Calculated properties

At the DFT (PBEsol) level, NaMnP (sodium manganese phosphide) (space group P4/nmm, tetragonal) (-1% biaxial strain in the (100) plane) shows a near-Fermi-level density of states (DOS, window half-width ≈ 0.2 eV) of 0.515 states/eV per atom, a spin polarisation near the Fermi level of -35.74 %, a maximum site-projected spin moment of 1.297 μB, an elastic strain energy of 0.500 meV atom⁻¹ and a mean in-plane stress σ$_{∥}$ (positive = tensile) of -0.600 GPa. Experimentally, unstrained NaMnP (P4/nmm) has an ordered moment of 3.63 μB (for Mn, at 15 K, by neutron diffraction).
According to DFT (PBE), BaGe$_{4}$ (barium germanide) (space group I4/mmm, tetragonal) has a near-Fermi-level density of states (DOS, window half-width ≈ 0.2 eV) of 0.420 states/eV per atom.
According to DFT (PBEsol), the Ti-Co-Ni-Al compound TiCoNi$_{2}$Al$_{2}$ (space group Amm2, orthorhombic) (at 12 GPa) has a near-Fermi-level density of states (DOS, window half-width ≈ 0.2 eV) of 0.620 states/eV per atom.
At the DFT (r2SCAN) level, TaNbN2 (space group P-3m1) (+2.25% shear strain between [1-100] and [0001]) shows a near-Fermi-level density of states (DOS, window half-width ≈ 0.2 eV) of 0.175 states/eV per atom.
According to WC, In3GaSe4 (space group Cmmm) has a near-Fermi-level density of states (DOS, window half-width ≈ 0.2 eV) of 0.383 states/eV per atom.
At the TPSS level, MoRu (space group P-3m1) shows a near-Fermi-level density of states (DOS, window half-width ≈ 0.2 eV) of 1.035 states/eV per atom.
At the DFT (PBEsol) level, Pt$_{2}$GeSi (space group Pmn2$_{1}$, orthorhombic) shows a near-Fermi-level density of states (DOS, window half-width ≈ 0.2 eV) of 0.245 states/eV per atom.
At the DFT (r2SCAN) level, niobium indium carbide MAX phase (space group P6$_{3}$/mmc, hexagonal) shows a near-Fermi-level density of states (DOS, window half-width ≈ 0.2 eV) of 0.428 states/eV per atom.
At the revPBE level, L12 ScPd3 (space group Pm-3m) shows a near-Fermi-level density of states (DOS, window half-width ≈ 0.2 eV) of 0.635 states/eV per atom and an average band velocity magnitude at E$_{F}$ of 3.700 10⁵ m/s.
At the WC level, rock-salt YSe (space group Fm-3m) (+2.4% biaxial strain in the (001) plane) shows a near-Fermi-level density of states (DOS, window half-width ≈ 0.2 eV) of 0.539 states/eV per atom and an average band velocity magnitude at E$_{F}$ of 7.734 10⁵ m/s.
According to DFT (PBEsol), TaNbCN (space group P63mc) (+1.6% biaxial strain in the (0001) plane) has a near-Fermi-level density of states (DOS, window half-width ≈ 0.2 eV) of 0.303 states/eV per atom, an elastic strain energy of 9.749 meV atom⁻¹ and a mean in-plane stress σ$_{∥}$ (positive = tensile) of 8.870 GPa.
According to PW91, the Sc-Zr-Cu compound ScZrCu$_{2}$ (space group Pm, monoclinic) has a near-Fermi-level density of states (DOS, window half-width ≈ 0.2 eV) of 0.820 states/eV per atom and an average band velocity magnitude at E$_{F}$ of 1.968 10⁵ m/s.
At the DFT (PBE) level, a 2D form of HfTaSe$_{4}$ (hafnium tantalum selenide) (-1.5% biaxial strain in its plane) shows a near-Fermi-level density of states (DOS, window half-width ≈ 0.2 eV) of 0.360 states/eV per atom, an elastic strain energy of 4.906 meV atom⁻¹ and an avg. in-plane σ$_{2D}$ (tension > 0) of -1.452 N/m.
According to optB88-vdW, Ru$_{2}$NiSi$_{6}$ (ruthenium nickel silicide) (space group Immm, orthorhombic) has a near-Fermi-level density of states (DOS, window half-width ≈ 0.2 eV) of 0.356 states/eV per atom.
At the DFT (r2SCAN) level, ScTiO$_{3}$ (scandium titanium oxide) (space group R-3c, rhombohedral) shows a near-Fermi-level density of states (DOS, window half-width ≈ 0.2 eV) of 0.163 states/eV per atom, a spin polarisation near the Fermi level of 99.49 % and a maximum site-projected spin moment of 0.596 μB.
According to DFT-LDA, a sheet of Zr2HfSnTe8 (+0.8% biaxial strain in its plane) (remark: doubtful) has a near-Fermi-level density of states (DOS, window half-width ≈ 0.2 eV) of 0.336 states/eV per atom.